Calculated properties

## YAlO3 (R-3)
GGA-PBEsol results
static k value: 15.4
observed: YAlO3 (Pnma): static permittivity 16 (298 K)

## AuSiAs (R3m), +3% uniaxial strain along [11-20], other dimensions held
GGA-PBEsol results
remark: doubtful
static k value: 13.8

## Sr6As3I2Cl (C2/m)
GGA-PBEsol results
static k value: 16.2

## HgMgSiGeP4 (I-4)
GGA-PBEsol results
static k value: 14.6

## β-BeO, (110) biaxial strain, ε = +4.5%
r²SCAN results
static k value: 7.7
observed: unstrained BeO (P63mc): static permittivity 6.8 (99.5% BeO ceramic)

## V2CaO6 (C2/m), +1% [001] uniaxial strain, lateral dimensions fixed
r²SCAN results
static k value: 11.2
observed: unstrained V2CaO6 (monoclinic, C2/m): static permittivity 10.2 (ceramic, microwave frequency, 95.5% dense)

## YSc3O8 (Cm), +1.6% biaxial strain in the (010) plane
r²SCAN results
static k value: 13.3

## MgGeO3 ilmenite, [0001] axis strained uniaxially by -3%
r²SCAN+D3(BJ) results
static k value: 9.7
observed: unstrained MgGeO3 (Pbca): static permittivity 6.8 (polycrystal, microwave dielectric measurement)

## BiAu2K3CsSb (Pm)
GGA-PBEsol results
remark: doubtful
static k value: 14.4

## Cu2BaSiS4 (I-42m)
GGA-PBEsol results
remark: doubtful
static k value: 10.9

## NaAlSnTeSe3 (P1), at 6 GPa
r²SCAN results
static k value: 10.0

## InBN2 (I-42d)
GGA-PBEsol results
static k value: 14.3

## SrN6 (Fddd)
r²SCAN results
static k value: 6.1
observed: static permittivity 8.3

## RbScF2Br2 (P4/mmm)
GGA-PBEsol results
static k value: 7.9

## Ga4Ba2Se3STe4 (Pm)
r²SCAN results
static k value: 10.5

## GaIn2Sc3N6 (P3m1), sheared by +1.12% between the [1-100] and [0001] axes
GGA-PBEsol results
remark: doubtful
static k value: 13.3

## Sr2AlO3H (I4mm), at 12 GPa
GGA-PBEsol results
static k value: 10.1

## CdBeSe2 (Cm), at 1 GPa
r²SCAN results
static k value: 9.3

## SrO2 (Cmcm)
r²SCAN results
static k value: 6.4

## Mg2CdHgS2Se2 (Pmm2), +3% biaxial strain in the (010) plane
r²SCAN+D3(BJ) results
static k value: 10.4

## beta-Y2Si2O7, (001) biaxial strain, ε = -1%
r²SCAN results
static k value: 8.6

## TeO2 (C2), +3% biaxial strain in the (100) plane, other dimensions held
r²SCAN results
static k value: 16.5
observed: unstrained TeO2 (paratellurite, P41212): static permittivity 23.44 (single crystal, 300 K)

## Na6S2Se (I4/mmm)
PBEsol+U results
static k value: 7.0

## GaN (R3m), biaxially strained by +1.6% in the (0001) plane, cell otherwise fixed
r²SCAN results
static k value: 10.4
observed: unstrained GaN (wurtzite, P63mc): static permittivity 8.9

## Mg2AgInSe4 (I-42m), +1.5% biaxial strain in the (100) plane
r²SCAN results
static k value: 8.3

## Ba2CdCaSe4 (P2/m)
r²SCAN results
static k value: 21.7

## TaLiF6 (C2/m)
r²SCAN results
static k value: 5.8

## alpha-PbO2-type SnO2 (Pbcn), +0.8% biaxial strain in the (001) plane
r²SCAN results
static k value: 11.8
observed: unstrained SnO2 (cassiterite, P42/mnm): static permittivity 13 (natural mineral grains)

## Li6PO5I (F-43m)
r²SCAN results
static k value: 7.5

## Cd5OS4 (I-4m2)
GGA-PBEsol results
remark: doubtful
static k value: 11.1

## NaBC (P63/mmc)
r²SCAN results
static k value: 10.7

## RaBaTe6 (P-4)
r²SCAN results
remark: doubtful
static k value: 18.7